PdSeS in Pca2_1, (010)-oriented surface, t_film = 17.1 Å by PBEsol → work function Φ 4.40 eV
rock-salt ZrN, (001)-oriented surface, t_film = 9.2 Å by PBEsol (remark: doubtful: it includes the strain energy of another functional's geometry) → E_surf 1.78 J/m^2
WCu in P4/mmm, with -3% equibiaxial strain applied parallel to (001) by LDA → DOS within ~0.4 eV of EF 0.583 states/eV per atom
In2GaAl5N8 in P3m1, neutral In-on-Al antisite (site 5 of 5), 48-atom cell by PBE → average displacement of first-nearest-neighbor atoms away from the defect site 0.212 Å, maximum atomic displacement in the host lattice 0.218 Å
IrTe2 in C2/m by optB88-vdW → DOS within ~0.2 eV of EF 0.242 states/eV per atom
InGaAsSb in P3m1, neutral Ga-on-Sb antisite, 36 atoms per supercell by PBEsol → calculated gap between the highest occupied and lowest unoccupied levels 0.000 eV
Al2InGa3Sb6 in P31m, Cd atom occupying a Ga lattice site, 1 of 9 replaced by r2SCAN+rVV10 (remark: doubtful) → energy of substitution 0.56 eV
Ti2CN in R-3m, neutral vacancy on the C sublattice, 28 atoms per supercell by LDA → DOS within ~0.4 eV of EF 0.319 states/eV per atom
ilmenite-type LiTaO3 in R-3, (0001)-oriented surface, t_film = 14.5 Å by PBE → E_surf 0.21 J/m^2
SnPb3Ge4Si4 in P1 by PBEsol → formation energy from the elements 0.20 eV per atom
WMoS2Se2 in R3m, Sb atom occupying a S lattice site (next to 3 W), 1 of 8 replaced by r2SCAN+D3(BJ) → calculated gap between the highest occupied and lowest unoccupied levels 0.000 eV, calculated maximum gap around the Fermi energy 0.203 eV [expt.: WMoS2Se2 (alloy, P63/mmc): optical gap = 1.74 eV (nanostructure, UV-Vis absorbance)]
FeCo2Zn in P4/mmm by PBE → formation energy from the elements -0.04 eV per atom
TiWC in P3m1 by PBEsol → DOS within ~0.2 eV of EF 0.345 states/eV per atom, avg. Fermi velocity vF 2.193 10⁵ m/s
BaCu2As2 in I4/mmm by r2SCAN+D3(BJ) → formation energy from the elements -0.61 eV per atom
ZrTiGeSi3 in C2 by PET-MAD-S 1.6 (machine-learned potential) → lowest ω_opt(Γ) (< 0 if imaginary) 114.2 cm⁻¹
Ir2Pd2GeSi in P3m1, (11-20)-oriented surface, t_film = 6.2 Å by LDA → work function Φ 5.02 eV
ordered Ga1.5Al0.5O3 in Cm by LDA → calculated maximum gap around the Fermi energy 2.240 eV, calculated gap between the highest occupied and lowest unoccupied levels 2.240 eV [expt.: Ga1.5Al0.5O3 (alloy, monoclinic beta, C2/m): band gap = 5.15 eV (film, XPS energy loss onset)]
SrAl2B2O7 in R32, neutral vacancy on the B sublattice, 36 atoms per supercell by PBEsol → calculated maximum gap around the Fermi energy 3.565 eV, calculated gap between the highest occupied and lowest unoccupied levels 0.467 eV
HfSnSe4 in P-3m1, I atom occupying a Se lattice site (next to 3 Hf), 1 of 16 replaced by MACE-MPA-0+D3(BJ) (machine-learned potential) → energy of substitution 0.09 eV
β-brass (CuZn) in Pm-3m, (110) surface, 10.3 Å film by PBEsol → mean NN distance 2.499 Å, separation of the film's two opposite outermost atomic planes 8.422 Å, minimum interatomic distance 2.478 Å
Pd3Pt5Se8 in P1 by PBEsol → formation energy from the elements -0.30 eV per atom
Hf3S4Se2 in P3m1 by HSE03 → calculated maximum gap around the Fermi energy 1.019 eV, calculated gap between the highest occupied and lowest unoccupied levels 1.019 eV
willemite-II Si3N4 in I-43d, Al atom occupying a Si lattice site, 1 of 12 replaced by SevenNet-0 (machine-learned potential) → energy of substitution 0.64 eV
Sr2Bi2O4BrCl in Amm2 by LDA → arithmetic mean of the Voigt and Reuss shear moduli 23.35 GPa, aggregate Young's modulus Y (VRH) 60.58 GPa, highest Gamma-point phonon wavenumber of the calculated cell 561.0 cm⁻¹, alloy formation enthalpy from the Cmcm parent compounds SrBiO2Br and SrBiO2Cl 2.343 meV atom⁻¹, isotropic Poisson ratio (VRH) 0.297, polycrystalline longitudinal sound velocity 3.514 km s⁻¹